Computed values

Cd5 S2 Se4 Zn1 (space group Cm, no. 8), arsenic substituting for selenium (As(Se)) (site 3 of 4), 1 in 12 / DFT-HSE06 / calculated largest energy gap near the Fermi level 1.245 eV / calculated HOMO-LUMO energy gap ΔE_HL 0.000 eV
FrOsF6 (space group R-3), neutral F vacancy, 24-atom cell / DFT-PBEsol (remark: doubtful) / maximum local spin moment 2.010 μ_B
Al2 S1 Se2 (space group I4_1md, no. 109), arsenic substituting for sulfur (As(S)), 1 in 6 / MACE-MPA-0 (machine-learned potential) / substitution energy E_sub 2.10 eV
tungsten diarsenide (space group C2/m, no. 12), selenium substituting for tungsten (Se(W)), 1 in 12 / DFT-HSE06 (remark: doubtful: it includes the strain energy of another functional's geometry) / substitution energy E_sub 2.70 eV
Sc10Sn3Sb3 (scandium tin antimonide) (space group P31m, no. 157), aluminum substituting for antimony (Al(Sb)), 1 in 9 / DFT-r2SCAN / DOS within ~0.4 eV of E_F 0.736 states/eV per atom
Ag1 Ca1 In1 Mg1 Se4 (space group I-4, no. 82) / DFT-PBEsol / enthalpy of formation -0.90 eV atom⁻¹
Ti2InN (titanium indium nitride) (space group P6_3/mmc, no. 194), (11-20)-oriented surface, 6.1 Å film / DFT-r2SCAN / mean nearest-neighbour distance 2.223 Å / film thickness t from the outermost nuclear positions 4.694 Å / minimum interatomic distance 1.938 Å
MgYAl (space group P63/mmc), (10-10) surface, 17.4 Å film / DFT-PBEsol / calculated bandgap 0.00 eV
BeCd4Te5 (beryllium cadmium telluride) (space group I-4, no. 82) / DFT-r2SCAN / a 10.04 Å / c-axis lattice parameter 6.389 Å
Al1 As2 Ga1 In2 P2 (space group C2, no. 5) / DFT-PBEsol / B_0 69 GPa
GaB4P4Sb (space group I-4), neutral Sb vacancy, 40-atom cell, from the pure elements / DFT-r2SCAN / E_form 4.03 eV
Mg2AuAg intermetallic (space group Fm-3m, no. 225), (110)-oriented surface, 18.5 Å film / DFT-HSE06 / workfunction 4.12 eV
GaAlTe3 (space group Cc) / DFT-PBEsol / average volume per atom 30.8 Å³ per atom
Sn2SiGe3 (space group P1) / r2SCAN+SOC / calculated HOMO-LUMO energy gap ΔE_HL 0.000 eV
NiPtSi2 (space group Pmn21) / DFT-r2SCAN / polycrystalline transverse sound velocity 2.970 km s⁻¹ / Debye temperature derived from elastic moduli 413.9 K
As1 S2, neutral sulfur-site vacancy (V(S)) (next to 2 As) in a sheet, 30-atom cell, S-rich / DFT-HSE06 (remark: doubtful: it includes the strain energy of another functional's geometry) / E_form 0.87 eV
AuSn3Te4 (space group R3m), neutral Te-on-Au antisite, 32-atom cell, from the pure elements / DFT-PBEsol / E_form 0.48 eV
Ta2SnO6 (tantalum tin oxide) (space group C2/m, no. 12) / MACE-MPA-0 (machine-learned potential) / enthalpy of formation -2.65 eV atom⁻¹
SrMgRh4 (space group F-43m), Cu substituting for Rh, 25% Cu / OFR2 / DOS within ~0.4 eV of E_F 0.942 states/eV per atom
Cu1 O1 S1 Zn1 (space group P3m1, no. 156), (11-20)-oriented surface, 10.0 Å film / DFT (LDA) / specific surface energy 0.89 J/m²
BaCaO2 (space group Pnma), (010) surface, 5.5 Å film / HSEsol / calculated direct gap E_g,dir 2.479 eV
WMoS2Se2 (space group P2/m) / MS1 / calculated bandgap 1.01 eV; vs expt.: WMoS2Se2 (alloy, P63/mmc): optical gap 1.74 eV (nanostructure, UV-Vis absorbance)
Co5Al intermetallic (space group P-62m, no. 189), (10-10)-oriented surface, 3.7 Å film / DFT-HSE06 (remark: doubtful: it includes the strain energy of another functional's geometry) / specific surface energy 1.76 J/m²
ZrTaCoNi3 (space group R3m) / PET-OMat-S (machine-learned potential) / enthalpy of formation -0.29 eV atom⁻¹